First-principles data

Crystal	Space group	Case	experiment	Method	Result
monoclinic AgSbTe	C2/m, #12	-	-	r²SCANh	computed energy gap 0.00 eV
monoclinic Pd5Si	C2/m, #12	-	Pd5Si (monoclinic, P21): density = 10.76 g/cm³ (calculated from X-ray cell)	DFT (PBEsol)	mass per unit volume 10.91 g/cm^3; decomposition energy ΔE_d (compound minus competing phases) 5 meV atom⁻¹; electronic DOS g(E_F) 0.53 per eV per atom
tetragonal Co4Fe7Ga	P4/mmm, #123	(100) slab	-	r2SCAN meta-GGA	E_surf 2.51 J/m²
Sr2Zn3	Immm	-	-	r2SCAN meta-GGA	magnetic moment per atom 0.00 μB/atom
orthorhombic O32Sr23TiZr4	Cmmm, #65	-	-	r2SCAN meta-GGA	atomic volume 17.1 Å3/atom
orthorhombic AlNd3Se6	Cmc2_1, #36	-	-	r²SCAN+rVV10	mass per unit volume 5.58 g/cm^3; decomposition energy ΔE_d (compound minus competing phases) 18 meV atom⁻¹
cubic InO6Y3	Ia-3, #206	-	-	a search for surface states (r²SCAN)	computed part of the energy gap E_g taken up by surface states 0.43 eV; computed intrusion of filled surface bands into the bulk gap 0.43 eV; computed energy depth to which empty surface states extend into the bandgap 0.00 eV
ilmenite-type BiNaO3	-	-	volume = 14.30 Å³/atom (diffraction)	r²SCAN+rVV10	atomic volume 14.0 Å3/atom
Ta2V3Ru	P-3m1	-	-	r²SCAN+rVV10	atomic volume 14.6 Å3/atom
orthorhombic In5Si	Cmmm, #65	(110) slab	-	r2SCAN meta-GGA	E_surf 0.36 J/m²
Tb2RuGe2	C2/m	(001) surface	-	RPA, on RPBE's structures	H adsorption energy (RPA) -0.37 eV
cubic BaO3Ti	Pm-3m, #221	no spin	BaO3Ti (P4mm): formation enthalpy = -1659.8 kJ/mol, or -3.4405 eV/atom (298 K)	r²SCAN+rVV10	E_f -3.48 eV per atom